Calculated properties

HSE06 with spin-orbit coupling where it matters, at 300 K gives CuTaO3 (Cmcm) a density-of-states mass of the electrons in HSE06 of 1.16 mₑ. r2SCAN+rVV10 gives a calcium tetraboride(111) slab (P4/mbm) a work function of 3.4 eV. r2SCAN+rVV10 predicts that Sc2SnO2 (I4/mmm) has a shear modulus of 36 GPa and a Young's modulus of 94 GPa. r2SCAN meta-GGA predicts that KAuCd2 (R3m) has a computed band gap of 0.0 eV. HSE06 hybrid DFT predicts that RbTbSe2 (R-3m) (remark: 4f levels left out) has a computed band gap of 2.7 eV. r2SCAN+rVV10 gives barium indate (Ima2) a volume of 17 Å³ per atom. Measurements on Ba2In2O5 (Ima2) find a volume of 16.97 Å³/atom (diffraction). r2SCAN meta-GGA gives Mn3FeCo4 (P4/mmm) a bulk modulus of 205 GPa. r2SCAN+U gives GaV3O9 (C2/c) an energy of formation of -2.3 eV per atom. band alignment in G0W0 (on r2SCAN's bands) gives a Pb3TeO6(111) slab (C2/m) (remark: a learned potential puts a cut that couldn't be used 0.10 J/m² lower) an ionisation energy by G0W0 of 6.27 eV, an electron affinity by G0W0 of 3.03 eV, a barrier for holes from silicon by G0W0 at the most stable face of 0.33 eV, a limiting barrier from silicon by G0W0 of 0.33 eV and a barrier for electrons from silicon by G0W0 at the most stable face of 1.59 eV. r2SCANh gives Ag3PTe4 (Pmn21) a net moment of 0.0 μB per atom. r2SCAN meta-GGA gives Ca3Pt2Ga2 (Pbcm) a volume of 22 Å³ per atom. a search for surface states (r2SCAN+rVV10) gives CdAl2Se4 (Fd-3m) (remark: may differ on a face or cut of like energy) a computed reach of empty surface states into the gap of 0.00 eV, a computed reach of filled surface states into the gap of 0.84 eV and a computed part of the gap that surface states fill of 0.84 eV.